{"formula": "ordered InP0.75Sb0.25", "sg": "Amm2, #38", "xc": "GFN1-xTB (tight binding)", "remark": "without LO-TO splitting", "top optical phonon [cm-1]": 328}
{"formula": "Pd2Pt3", "sg": "R-3m", "xc": "SCAN", "density of states within about 0.2 eV of the Fermi level [states/eV per atom]": 1.738}
{"formula": "Cd6S3Te2Se", "sg": "P31m, #157", "xc": "DFT (PBE)", "remark": "without LO-TO splitting", "top optical phonon [cm-1]": 246}
{"formula": "α-Si3N4", "case": "(11-20)-plane biaxial strain: -0.5%", "xc": "r2SCAN meta-GGA", "mean electron mass [m_e]": 0.67, "measured": "Si3N4 (amorphous): electron mass = 0.5 m_e (film, approximate value)"}
{"formula": "InBNSb", "sg": "P3m1, #156", "case": "(11-20)-plane biaxial strain: +0.75%", "xc": "DFT (PBEsol)", "lattice constant a [Å]": 3.615, "lattice constant c [Å]": 6.158, "density [g/cm³]": 6.265, "mean distance to the nearest neighbour [Å]": 1.897, "shortest distance from Sb to its first shell of neighbours [Å]": 2.302, "longest distance from Sb to its first shell of neighbours [Å]": 2.303}
{"formula": "ordered NiGe0.5Si0.5", "sg": "Pmm2, #25", "xc": "PET-OMat-S (machine-learned potential)", "volume [Å³/atom]": 12.4}
{"formula": "WZrN", "sg": "P4/nmm, #129", "xc": "DFT (PBEsol)", "lattice constant a [Å]": 3.000, "lattice constant c [Å]": 9.470, "density [g/cm³]": 11.27, "mean distance to the nearest neighbour [Å]": 2.193}
{"formula": "zinc blende GaSb", "xc": "DFT (PBEsol)", "density [g/cm³]": 5.570, "mean distance to the nearest neighbour [Å]": 2.647, "lattice constant a [Å]": 6.112, "mean distance from the Sb site to its 4 nearest neighbours [Å]": 2.647, "measured": "density = 5.61 g/cm³ (cubic), a = 6.095 Å (diamond-like)"}
{"formula": "VNbO4", "sg": "Cmmm", "xc": "DFT (PBEsol)", "remark": "doubtful: differences from other cells or methods may come from unequal k-meshes, smearings or other settings", "spin polarisation near the Fermi level [%]": 82.52}
{"formula": "tetradymite-type Sb2SeTe2", "xc": "PET-OMAD-S+D3(BJ) (machine-learned potential)", "energy relative to the C2/m structure [meV/atom]": -46.84}
{"formula": "alpha-LiSiNO", "case": "uniaxial strain ε = -3.6% along [010]", "xc": "PBE+D3", "computed smallest direct gap [eV]": 5.664}
{"formula": "ZrSnGeSi3N8", "sg": "R3m", "case": "+2.4% uniaxial strain along [0001], other dimensions held", "xc": "GLLB-SC", "hole mass (harmonic mean over directions) [m_e]": 0.450}
{"formula": "chalcopyrite GaCuSe2", "case": "(001)-plane biaxial strain: -1.6%", "xc": "PET-OMAD-S (machine-learned potential)", "lowest optical phonon at the zone centre (negative if imaginary) [cm⁻¹]": 57.08}
{"formula": "InGaAl2N4", "sg": "Cm", "case": "-1% biaxial strain in the (001) plane", "xc": "SevenNet-0 (machine-learned potential)", "energy relative to the unstrained cell [meV/atom]": 2.342, "mean in-plane stress, positive in tension [GPa]": -3.093}
{"formula": "Ga2Al2Sb3P", "sg": "P3m1", "case": "+3% biaxial strain in the (0001) plane, other dimensions held", "xc": "DFT (PBEsol)", "energy relative to the unstrained cell [meV/atom]": 19.39, "mean in-plane stress, positive in tension [GPa]": 3.739}
{"formula": "ordered In0.5Al0.5N", "sg": "Cm, #8", "case": "uniaxial strain ε = -2.25% along [010]", "xc": "HSE06@PBE", "computed band gap [eV]": 2.32, "measured": "In0.5Al0.5N (alloy, wurtzite, P63mc): optical gap = 2.56 eV (film, sputtered on sapphire, degenerate n-type 10^20-10^21 cm-3, Burstein-Moss shifted)"}
{"formula": "ordered W0.25Mo0.75N", "sg": "Imm2, #44", "case": "uniaxial strain ε = -1.2% along [001]", "xc": "DFT (PBE)", "density of states within about 0.2 eV of the Fermi level [states/eV per atom]": 0.518}
{"formula": "Sr2ZnN2", "sg": "I4/mmm", "xc": "DFT (PBEsol)", "lattice constant a [Å]": 3.817, "lattice constant c [Å]": 12.69, "density [g/cm³]": 4.827, "mean distance to the nearest neighbour [Å]": 2.097, "shortest distance from Zn to its first shell of neighbours [Å]": 1.820, "longest distance from Zn to its first shell of neighbours [Å]": 1.820, "measured": "a = 3.857, c = 12.935 Å (diffraction)"}
{"formula": "Mo2SrBaO6", "sg": "P4/mmm, #123", "xc": "SCAN", "remark": "doubtful", "density of states within about 0.2 eV of the Fermi level [states/eV per atom]": 0.353}
{"formula": "ordered Ge0.5Si0.5O2", "sg": "P321, #150", "xc": "rigid-ion Morse (force field)", "volume [Å³/atom]": 18.2}
{"formula": "Pb3Ca2Si3", "sg": "P-4m2, #115", "xc": "DFT (PBEsol)", "density of states within about 0.2 eV of the Fermi level [states/eV per atom]": 0.370}
{"formula": "EuGe2-type BaSi2", "xc": "MACE-MPA-0 (machine-learned potential)", "energy of formation [eV/atom]": -0.34, "measured": "BaSi2 (Pnma): formation enthalpy = -36.6 kcal/mol (298 K)"}
{"formula": "Cu3NiPt2", "sg": "P-3m1, #164", "xc": "revTPSS", "net moment [μB/atom]": 0.16}
{"formula": "rutile NiF2", "case": "uniaxial strain ε = +1.6% along [110]", "xc": "PBEsol+U", "computed band gap [eV]": 4.47, "measured": "unstrained NiF2 (P42/mnm): band gap = 9.0 eV"}